## Ti8Co3Al4 [P-4m2]
r2SCAN results
total magnetic moment per atom: 0.3 μB/atom

## YSc2 [Cmcm]
r2SCAN results
total magnetic moment per atom: 0.7 μB/atom

## Hf3TiIn4 [Pmna]
r2SCAN results
total magnetic moment per atom: 0.0 μB/atom

## Cs3Ag2MnCl8 [P-3m1]
r²SCAN+U+rVV10 results
total magnetic moment per atom: 0.3 μB/atom

## Hf2MnGa2 [C2/m]
r2SCAN results
total magnetic moment per atom: 0.0 μB/atom

## VCoPt6 [P4/mmm]
r2SCAN results
total magnetic moment per atom: 0.0 μB/atom

## Ba2Sr3Bi3 [P6_3/mcm]
r²SCAN+rVV10 results
total magnetic moment per atom: 0.1 μB/atom

## ScNbFe4 [F-43m]
r2SCAN results
total magnetic moment per atom: 1.2 μB/atom
expt.: Sc0.5Nb0.5Fe2 (alloy, P63/mmc): saturation moment per atom 0.1433 μB (4 K, magnetometry)

## Co2HfSi [Cmcm]
r2SCAN results
total magnetic moment per atom: 0.0 μB/atom

## C10H12MnN6O2Se2 [P2_1/c]
r²SCAN+rVV10 results
total magnetic moment per atom: 0.0 μB/atom

## Ta3MnGa2C2 [P3m1]
r2SCAN results
total magnetic moment per atom: 0.4 μB/atom

## TiCu5In2 [P4/mmm]
r2SCAN results
total magnetic moment per atom: 0.0 μB/atom

## MgFePdPt [F-43m]
r2SCAN results
total magnetic moment per atom: 0.9 μB/atom

## Ti2VGe2 [P4/mbm]
r2SCAN results
total magnetic moment per atom: 0.0 μB/atom

## TiVMoMn [F-43m]
r2SCAN results
total magnetic moment per atom: 0.4 μB/atom

## CePd3In2 [Pnma]
r2SCAN results
total magnetic moment per atom: 0.0 μB/atom

## Ti5Mn24 [I-43m]
r2SCAN results
total magnetic moment per atom: 0.0 μB/atom

## Yb2Be2NiSi2O10 [P2_1/c]
r²SCAN+U results
total magnetic moment per atom: 0.0 μB/atom

## HfZr2NbZn8 [R3m]
r2SCAN results
total magnetic moment per atom: 0.0 μB/atom

## Ba8Pd3Cu [R-3m]
r²SCAN+rVV10 results
total magnetic moment per atom: 0.1 μB/atom

## TiFeCo2Ir2Al2 [P-4m2]
r2SCAN results
total magnetic moment per atom: 0.8 μB/atom

## Hf2V4Si3C3 [C2/c]
r2SCAN results
total magnetic moment per atom: 0.0 μB/atom

## Co4Sn5 [P21/m]
r2SCAN results
total magnetic moment per atom: 0.0 μB/atom

## Ce2HfGeN5 [Cmc21]
r2SCAN results
total magnetic moment per atom: 0.1 μB/atom

## GdCo3P2 [Pmmn]
r2SCAN results
total magnetic moment per atom: 1.4 μB/atom

## Cs2VCl3F [Immm]
r²SCAN+U+rVV10 results
total magnetic moment per atom: 0.0 μB/atom

## Hf5Zr2Co2Pd [P4/mbm]
r2SCAN results
total magnetic moment per atom: 0.0 μB/atom

## Sr2AuF6 [Cmce]
r2SCAN results
total magnetic moment per atom: 0.0 μB/atom

## RbTiCl4 [C2/c]
r²SCAN+U+rVV10 results
total magnetic moment per atom: 0.2 μB/atom

## KAgPaTe3 [Cmcm]
r²SCAN+rVV10 results
total magnetic moment per atom: 0.0 μB/atom

## EuFeOsP2 [I-4m2]
r2SCAN results
total magnetic moment per atom: 0.0 μB/atom

## V6AuSb [Pm-3]
r2SCAN results
total magnetic moment per atom: 0.0 μB/atom